Computed values

Compound & Space group & System & Theory & Remark & Volume [A^3/atom] & experiment \\
\hline
CdZn3Te4 & R3m & +3% uniaxial strain along [11-20] & SevenNet-l3i5 (machine-learned potential) & - & 31.5 & - \\
Sn2Ni3Cu3 & Fmmm & under biaxial strain of +1.5% in the (100) plane & r2SCAN meta-GGA & - & 13.3 & - \\
L12 tantalum trialuminide & - & - & AM05 & - & 15.6 & TaAl3 (I4/mmm): volume 15.75 Å³/atom (293 K, diffraction) \\
Al3PAs2 & P3m1 & uniaxial strain ε = +1% along [1-100] & r2SCAN meta-GGA & - & 22.2 & - \\
NiIr3 & R-3m & - & r2SCAN meta-GGA & doubtful & 13.4 & - \\
C54 titanium digermanide & Fddd & under biaxial strain of -1% in the (001) plane & HSE03 & - & 15.5 & unstrained TiGe2 (Fddd): volume 15.97 Å³/atom (diffraction) \\
AlCu2Mo & P63/mmc & - & SevenNet-0 (machine-learned potential) & - & 14.0 & - \\
MgZr3 & Pmmm & - & HISS & - & 23.4 & - \\
Sr5BaSe3Te3 & Cm & - & r2SCAN+rVV10 & - & 34.6 & - \\
HgPbSrO2ICl & Cm & - & HSE06 hybrid DFT & - & 25.3 & - \\
ordered Ti1.5Hf0.5Cu & P4/mmm & - & optPBE-vdW & - & 16.4 & - \\
GaIn3P2As2 & Amm2 & - & HSE06 hybrid DFT & - & 25.7 & - \\